formula; space group; system; measured; method; result
Ni4GeP; P21/m; -; -; r2SCAN; heat of formation -0.36 eV atom⁻¹
LiCaAu; F-43m; (110) surface; -; r2SCAN; γ_surf 0.59 J m⁻²
pentalithium aluminate; Ccc2, No. 37; -; Li5AlO4 (Pmmn): volume = 9.35 Å³/atom (diffraction); r2SCAN; average volume per atom 9.2 Å³/atom
Rb3Cu8S6; C2/m, No. 12; -; -; r2SCAN; "mass density 4.87 g/cc; energy above the convex hull of competing phases 27 meV per atom; E_coh per atom 3.62 eV atom⁻¹; density of states at the Fermi level 0.34 per eV per atom"
Pb7BeI16; Cm, No. 8; ISPIN = 1; -; rev-vdW-DF2; heat of formation -0.59 eV atom⁻¹
PbThOS2; P4/nmm, No. 129; -; -; r2SCAN+rVV10; "mass density 8.21 g/cc; energy above the convex hull of competing phases 50 meV per atom; E_coh per atom 5.92 eV atom⁻¹"
dihafnium nitride (01-11); P-3m1, No. 164; -; -; r2SCAN; WF 3.95 eV
Ti2Ni2In; P4/mbm, No. 127; -; -; r2SCAN; magnetic moment 0.00 μB per atom